DFT results

Experimentally, Rb2Cu2TiS4 (P42/mcm) has a volume of 22.95 Å³/atom (153 K, diffraction). r2SCAN+D4 gives tetragonal Rb2Cu2TiS4 in P4_2/mcm a volume of 23 Å³ per atom.

Measurements on ZrSiO4 (I41/amd) find a refractive index of 1.95 (zircon, average) and a size of the birefringence of 0.059 (zircon, at 589 nm). r²SCAN gives zircon (ZrSiO4) (remark: of the electrons alone, at long wavelengths) a refractive index of 1.97 and a birefringence Δn of 0.0520.

In experiments on Sr2YTaO6 (P21/c), the volume is 14.04 Å³/atom (293 K, diffraction). GGA-PBEsol predicts that double perovskite Sr2YTaO6 has a volume of 14 Å³ per atom.

r²SCAN gives alpha-LiZnPO4 (at the r2SCAN+D4 geometry) (remark: of the electrons alone, at long wavelengths) a refractive index of 1.61 and a birefringence Δn of 0.0112.

Experimentally, KMnF3 (Pm-3m) has an ordered moment of 5.1 μB (perovskite, for Mn, neutron diffraction). HSE06 gives cubic perovskite KMnF3 in Pm-3m a Mn spin magnetic moment m_s of 4.25 μ_B.

Experimentally, KSb (P21/c) has a band gap of 0.9 eV. r2SCAN0 predicts that monoclinic KSb in P2_1/c (cell and ions relaxed in r2SCAN+rVV10) has a calculated band gap E_g of 2.0 eV.

QSGW with the vertex gives Li3N in P6/mmm (on the r2SCAN structure) a calculated minimum direct energy gap of 3.13 eV.

As measured, VPt2 (Immm) has a = 2.73, b = 3.8, c = 8.323 Å (diffraction, on the paper's own axes). HSE06+D3 predicts that MoPt2-type VPt2 in Immm has a lattice parameter along the a axis of 2.694 Å, a lattice parameter b of 3.780 Å and a c-axis length of 8.199 Å.

HSE06 gives pyrite-type MnTe2 in Pa-3 a calculated band gap E_g of 0.8 eV.

HSE06 gives monoclinic ZrCl4 in P2/c a calculated band gap E_g of 5.1 eV.

r2SCANh predicts that infinite-layer LaNiO2 has a magnetic moment per atom of 0.0 μB per atom.

Measurements on Ba2YGaTe5 (Cmc21) find a volume of 34.73 Å³/atom (153 K, diffraction). PBE+D3 gives orthorhombic Ba2YGaTe5 in Cmc2_1 a volume of 34 Å³ per atom.